First-principles data

Within DFT (r2SCAN), Nb2V2CoNi (Amm2) is found to have a bulk modulus K of 196 GPa. Within DFT (r2SCAN), SiTeS (P21/c) is found to have a heat of formation of -0.41 eV atom⁻¹. ordered BeTe0.5Se0.5 (#160) was studied in DFT (r2SCAN), where its heat of formation equals -0.65 eV atom⁻¹. AlScZn (#194) was studied in DFT (r2SCAN) (remark: the magnetic order is undecided), where its total magnetic moment per atom equals 0.07 μ_B/atom. AsCaGa (#62) was studied in DFT (r2SCAN), where its average volume per atom equals 23.4 A^3/atom. AlSc5 (#11) was studied in DFT (r2SCAN), where its rigidity modulus equals 39 GPa and its E equals 98 GPa. In experiments on HgWO4 (C2/c), the bulk modulus is 72.7 GPa (powder, high-pressure X-ray diffraction to 16 GPa). Within DFT (r2SCAN), HgWO4 (C2/c) is found to have a bulk modulus K of 80 GPa. Co5FeGa6 (#71) was studied in DFT (r2SCAN), where its crystal density equals 9.05 g/cc, its ΔE vs. competing phases equals 73 meV atom⁻¹, its atomisation energy per atom equals 3.92 eV atom⁻¹ and its density of states at the Fermi energy equals 0.30 per eV per atom.